{"compound": "Y3RhIn2Al3", "space_group": "P-62m", "method": "r2SCAN", "remark": "doubtful", "density of states within about 0.2 eV of the Fermi level [states/eV per atom]": 0.361}
{"compound": "Ta2HfVN4", "space_group": "P4mm", "method": "r2SCAN", "density of states within about 0.2 eV of the Fermi level [states/eV per atom]": 0.460}
{"compound": "Ba3SrN4Cl2", "space_group": "P1", "method": "PBEsol", "longitudinal speed of sound in a polycrystal [km/s]": 3.920, "transverse speed of sound in a polycrystal [km/s]": 2.142, "elastic Debye temperature [K]": 254.8}
{"compound": "Sr4SeS2Te", "space_group": "Pmmm", "method": "PBEsol", "hole mass (harmonic mean over directions) [m_e]": 0.402, "shear modulus (Hill average) [GPa]": 28.94, "Young's modulus (Hill average) [GPa]": 71.55, "Poisson's ratio (Hill average)": 0.236, "longitudinal speed of sound in a polycrystal [km/s]": 4.406}
{"compound": "B3P2Sb", "space_group": "P3m1", "method": "HSE06", "remark": "doubtful: it includes the strain energy of another functional's geometry", "formation energy [eV per atom]": -0.06}
{"compound": "Ca2MgPd2", "space_group": "Immm", "system": "+0.8% biaxial strain parallel to (001)", "method": "PBEsol", "remark": "without LO-TO splitting", "highest zone-center phonon [cm⁻¹]": 278}
{"compound": "LiIrS2", "space_group": "P-3m1", "method": "GAM", "static dielectric constant": 17.4}
{"compound": "V2Pb", "space_group": "I4/mmm", "method": "LDA", "elastic Debye temperature [K]": 346.8}
{"compound": "BeHg3TeS3", "space_group": "R3m", "system": "-2.4% [1-100] uniaxial strain", "method": "LDA", "volume [Å³ per atom]": 23.2}
{"compound": "RuRhAu2", "space_group": "I-4m2", "method": "HSE12s", "density of states within about 0.2 eV of the Fermi level [states/eV per atom]": 0.681, "mean Fermi velocity [10⁵ m/s]": 3.561}
{"compound": "HfSiO4", "space_group": "I41/amd", "method": "HSE06+BSE", "binding energy of the lowest direct exciton [eV]": 0.991, "energy of the lowest bright exciton [eV]": 6.199, "refractive index at 589 nm with excitons": 1.998}
{"compound": "VPdNi2Ge2", "space_group": "P4mm", "method": "HISS", "density of states within about 0.2 eV of the Fermi level [states/eV per atom]": 0.425}
{"compound": "K2AuCuS2", "space_group": "C2/m", "system": "on the lattice of K2AuCuSe2", "method": "DSH", "computed smallest direct gap [eV]": 3.611}
{"compound": "LuHAt2", "space_group": "P6_3/mmc", "system": "under an applied pressure of 1 GPa", "method": "PET-MAD-S 1.6+D3(BJ) (machine-learned potential)", "lowest optical phonon at the zone centre (negative if imaginary) [cm⁻¹]": 16.71}
{"compound": "TaW2Ga", "space_group": "P4/mmm", "method": "PBEsol", "phonon-limited resistivity at 300 K [μΩ cm]": 30.1}
{"compound": "γ-H4NBr", "space_group": "P4/nmm", "system": "+1.5% uniaxial strain along [100]", "method": "PBEsol+D3", "computed band gap [eV]": 4.70}
{"compound": "FePt2Ni", "space_group": "P4/mmm", "method": "PBEsol", "formation energy [eV per atom]": -0.19}
{"compound": "LiRhGa2", "space_group": "Fm-3m", "method": "PET-OMat-S (machine-learned potential)", "formation energy [eV per atom]": -0.54}
{"compound": "GeSi2", "space_group": "I4_1/amd", "method": "r2SCAN", "remark": "without LO-TO splitting", "highest zone-center phonon [cm⁻¹]": 491}
{"compound": "InGa2Al2P5", "space_group": "I-4m2", "method": "PBEsol", "remark": "without LO-TO splitting", "highest zone-center phonon [cm⁻¹]": 446}
{"compound": "BaNiZnF6", "space_group": "P312", "method": "r2SCAN+rVV10", "largest spin moment on one atom [μB]": 1.758}
{"compound": "CaC2-type barium peroxide", "system": "+1.5% [001] uniaxial strain", "method": "MACE-MPA-0 (machine-learned potential)", "volume [Å³ per atom]": 17.5, "measured": "unstrained BaO2 (I4/mmm): volume = 16.33 Å³/atom (diffraction)"}
{"compound": "Ti2SiC", "space_group": "R3m", "method": "PBEsol", "lowest optical phonon at the zone centre (negative if imaginary) [cm⁻¹]": 191.9}
{"compound": "Li3Ag3In2Al4Se12", "space_group": "I-4", "method": "MACE-MPA-0 (machine-learned potential)", "shear modulus (Hill average) [GPa]": 16.05, "Young's modulus (Hill average) [GPa]": 42.31, "elastic constant C11 [GPa]": 53.05, "elastic constant C12 [GPa]": 30.06, "elastic constant C13 [GPa]": 33.05, "elastic constant C33 [GPa]": 50.56}